Simulation summary

Q: What does r2SCAN give for SrSiO3 (Pm-3m) (at 5 GPa)?
A: The volume is 9.6 Å³/atom.
When SrSiO3 (C2/c) at ambient pressure is measured, the volume is 14.87 Å³/atom (293 K, diffraction).

Task: estimate the BLYP result for Ti6Ga2C (Fm-3m).
Answer: density of states within about 0.2 eV of the Fermi level 1.510 states/eV per atom and largest spin moment on one atom 0.000 μB